Computed values

sodium lead lanthanum bromide (NaPbLaBr6) (P-31c) by r²SCAN+rVV10 → calculated least direct gap 3.79 eV, calculated band gap with spin-orbit coupling 3.03 eV
indium titanium molybdenum oxide (InTiMoO6) (P4_2nm) by HSE → calculated least direct gap 2.09 eV
PSeCl (C2/m) by HSE → calculated least direct gap 2.72 eV, calculated band gap with spin-orbit coupling 2.63 eV
sodium aluminum oxide (Na3AlO3) (P2_1/c) by r²SCAN → calculated least direct gap 3.57 eV
SrWO4 (P21/c) by HSE → calculated least direct gap 6.39 eV, calculated band gap with spin-orbit coupling 6.32 eV, calculated least direct gap with spin-orbit coupling 6.37 eV
C9H8S3 (P2_12_12_1) by HSE → calculated least direct gap 3.33 eV, calculated band gap with spin-orbit coupling 3.32 eV
PSe3Cl (P2_1) by r²SCAN+rVV10 → calculated least direct gap 2.05 eV
ordered NbIrSn0.5Ge0.5 (Pm) by HSE → calculated least direct gap 1.55 eV, calculated band gap with spin-orbit coupling 1.20 eV, calculated least direct gap with spin-orbit coupling 1.48 eV
thallium bismuth neptunium telluride (Tl3Bi2NpTe6) (C2/m) by r²SCAN+rVV10 → calculated least direct gap 0.92 eV, calculated band gap with spin-orbit coupling 0.14 eV
K3Ca(PO4)2 (C2/m) by HSE → calculated least direct gap 1.61 eV
WO2F (C2/c) by HSE → calculated least direct gap 1.35 eV
rubidium indium titanium iodide (Rb2InTiI6) (P-1) by HSE → calculated least direct gap 1.71 eV, calculated band gap with spin-orbit coupling 1.66 eV
potassium neptunium plutonium selenide (K3Np2PuSe6) (C2/m) by HSE → calculated least direct gap 1.77 eV
ordered Rb0.5Li0.5BH4 (Cmc2_1) by HSE → calculated least direct gap 7.29 eV, calculated band gap with spin-orbit coupling 7.10 eV
moganite-type aluminium orthophosphate by r²SCAN → calculated least direct gap 6.58 eV
BaGd2Si3O10 (P2_1/m) by HSE → calculated least direct gap 6.56 eV
Li3(NH)(NH2) (Pm) by HSE → calculated least direct gap 3.46 eV, calculated band gap with spin-orbit coupling 3.31 eV
Rb2IrBrCl5 (I4mm) by HSE → calculated least direct gap 1.38 eV
ordered Mg0.5Hg0.25Zn0.25Se (I-42m) by HSE → calculated least direct gap 2.13 eV, calculated band gap with spin-orbit coupling 2.00 eV, calculated least direct gap with spin-orbit coupling 2.00 eV
potassium chromium hafnium sulfide (KCrHfS4) (P2/m) by r²SCAN → calculated least direct gap 1.70 eV, calculated band gap with spin-orbit coupling 1.66 eV
strontium vanadium oxide (Sr3V5O12) (I4_1/acd) by r²SCAN+U → calculated least direct gap 0.42 eV
SrGeO3 (R-3) by HSE → calculated least direct gap 5.66 eV, calculated band gap with spin-orbit coupling 5.29 eV; vs experiment: SrGeO3 (cubic perovskite, Pm-3m): smallest direct gap = 3.5 eV, band gap = 2.7 eV
strontium tin chloride (SrSnCl4) (I-4m2) by HSE → calculated least direct gap 2.72 eV, calculated band gap with spin-orbit coupling 2.52 eV, calculated least direct gap with spin-orbit coupling 2.52 eV
strontium tantalum vanadium oxide (SrTa2V2O11) (Cm) by HSE → calculated least direct gap 4.22 eV, calculated band gap with spin-orbit coupling 4.15 eV, calculated least direct gap with spin-orbit coupling 4.15 eV
K2CdZrO4 (P2/m) by HSE → calculated least direct gap 4.49 eV, calculated band gap with spin-orbit coupling 3.94 eV
silver(II) trifluoromethanesulfonate (AgC2S2O6F6) (P-1) by GW (G0W0@r²SCAN) → calculated least direct gap 2.30 eV, quasiparticle weight at valence top 0.68, quasiparticle weight at conduction bottom 0.67
Ra2NpN3 (Cmme) by HSE → calculated least direct gap 1.07 eV
rubidium strontium vanadium oxide (Rb2SrV4O12) (P4/nbm) by HSE → calculated least direct gap 4.41 eV, calculated band gap with spin-orbit coupling 4.41 eV
SeAt (P-1) by HSE → calculated least direct gap 1.49 eV, calculated band gap with spin-orbit coupling 1.40 eV, calculated least direct gap with spin-orbit coupling 1.51 eV
KNbS6 (Cc) by r²SCAN → calculated least direct gap 2.01 eV
potassium americium chloride (K2AmCl8) (C2/m) by HSE → calculated least direct gap 1.84 eV
lead scandium plutonium oxide (PbScPuO6) (P-31c) by HSE → calculated least direct gap 2.39 eV